Simulation summary

formula	space group	case	experiment	theory	result
hexagonal gallium(III) phosphide	-	-	GaP (F-43m): bulk modulus 88.7 GPa	DFT-PBE	B0 76 GPa
Ba3SrNb2O9	P6_3/mmc, no. 194	ε = +1.5% along [1-100], all other strain components zero	-	DFT-PBEsol	calculated smallest direct gap 3.411 eV
Ni6BSi2	P-62m, no. 189	ε_biax = +1% in the (0001) plane	-	DFT-PBEsol	density of states within about 0.2 eV of the Fermi energy 0.470 states/eV per atom
KLiTe	P4/nmm, no. 129	ε_biax = +2% in the (001) plane	unstrained KLiTe (P4/nmm): a = 4.839, c = 7.717 Å (diffraction)	DFT-PBE	unit-cell edge length a 4.940 Å; lattice parameter c 7.627 Å; calculated density 3.098 g cm⁻³; average nearest-neighbor distance ⟨dNN⟩ 3.105 Å; shortest bond length from K to its first coordination sphere 3.537 Å; maximum first-shell bond length around potassium 3.643 Å
RbAsF6	R-3	-	-	r²SCAN+D4	volume per atom 14.7 Å^3/atom
Co2Ni3Si10	I4/mmm, no. 139	-	-	DFT-PBEsol	second-order elastic constant C33 242.6 GPa; second-order elastic constant C44 107.0 GPa
ordered GaTe0.5Se0.5	R-3m, no. 166	ε_biax = +1% in the (11-20) plane	-	DFT-PBE	density of states within about 0.2 eV of the Fermi energy 0.407 states/eV per atom
ordered Sn1.5Ge0.5C	P6_3mc, no. 186	-	-	DFT (r2SCAN)	density of states within about 0.4 eV of the Fermi energy 0.177 states/eV per atom
Ag	Fm-3m	-	bulk modulus 100.7 GPa (fcc)	optB88-vdW	B0 91 GPa
AuCu2	Fd-3m	on the lattice of MgCu2	-	DFT-PBEsol	calculated VBM–CBM gap 0.00 eV
ordered HgSe0.25Te0.75	P3m1, no. 156	lattice parameters set to Cd4SeTe3 values	-	SevenNet-l3i5 (machine-learned potential)	lowest q = 0 optical phonon frequency ν_opt (minus sign if imaginary) 16.35 cm-1
FeCo4Ni3	P-4m2	-	-	MEAM (force field)	Voigt–Reuss–Hill shear modulus 84.72 GPa; Young's modulus (Voigt–Reuss–Hill average) 223.1 GPa; second-order elastic constant C11 280.5 GPa; second-order elastic constant C12 173.2 GPa; second-order elastic constant C13 159.3 GPa; second-order elastic constant C33 279.6 GPa